Simulation summary

When ordered W0.5Mo0.5SSe (No. 6) (-1.5% biaxial strain in the (001) plane) is calculated with GW (G₀W₀@PBE) (remark: doubtful), the calculated lowest direct band-gap energy E_dir is 1.706 eV. When W0.5Mo0.5SSe (alloy, P63/mmc) is measured, the optical gap is 1.74 eV (nanostructure, UV-Vis absorbance).
When InAl3B2N6 (P3m1) is calculated with PBEsol, the calculated lowest direct band-gap energy E_dir is 1.002 eV.
When PbCdSSe (P63mc) (-0.75% uniaxial strain along [0001]) is calculated with HSE06, the calculated lowest direct band-gap energy E_dir is 1.942 eV.
When barium zirconium lead oxide (Ba2ZrPbO6) (No. 225) (+1% biaxial strain in the (111) plane) is calculated with HSE06@PBE, the calculated lowest direct band-gap energy E_dir is 3.963 eV.
When SiO2 (No. 15) is calculated with PBEsol, the calculated lowest direct band-gap energy E_dir is 5.433 eV. When SiO2 (P42/mnm) is measured, the optical gap is 8.75 eV (single crystal, 290 K, optical absorption threshold).
When ordered In0.5Al0.5N (No. 156) (on the lattice of InGaN2) is calculated with PBEsol, the calculated lowest direct band-gap energy E_dir is 0.833 eV. As measured, In0.5Al0.5N (alloy, wurtzite, P63mc) has an optical gap of 2.56 eV (film, sputtered on sapphire, degenerate n-type 10^20-10^21 cm-3, Burstein-Moss shifted).
We ran r2SCAN on TiSe2 (P-3m1) (on the lattice of HfSe2) (remark: doubtful: the gap is so narrow that the bands may be crossed or inverted) and found that its calculated lowest direct band-gap energy E_dir is 0.247 eV. In the lab, TiSe2 (P-3c1) shows a band gap of 0.09 eV (film, 3 layers, 10 K, ARPES).
We ran SCAN on In3P2As (P3m1) and found that its calculated lowest direct band-gap energy E_dir is 0.535 eV.
We ran GW (G₀W₀@PBE) on rutile TiO2 and found that its calculated lowest direct band-gap energy E_dir is 3.255 eV. As measured, TiO2 (P42/mnm) has a smallest direct gap of 3.2 eV (rutile).
When rock-salt AgF is calculated with LAK, the calculated lowest direct band-gap energy E_dir is 1.573 eV. Experiment gives it a smallest direct gap of 4.63 eV (single crystal, direct transition at zone centre).
When 2H-WSSe (No. 186) is calculated with HSE06@PBE, the calculated lowest direct band-gap energy E_dir is 2.137 eV. When WSSe (alloy, P63/mmc) is measured, the optical gap is 1.77 eV (1 layer, micro-photoluminescence peak).
We ran HSE06 on scandium aluminum oxide (ScAlO3) (No. 155) and found that its calculated lowest direct band-gap energy E_dir is 6.503 eV.